Computed values

* tetragonal Ti-Cu compound Ti4Cu in I4/mmm: SevenNet-l3i5 (machine-learned potential) V/N 16.3 Å³/atom
* hexagonal rubidium gold sulfide (RbAuS) in P-6m2: SCAN+rVV10 V/N 25.9 Å³/atom; vs expt.: RbAuS (Cmcm): volume 29.63 Å³/atom (diffraction)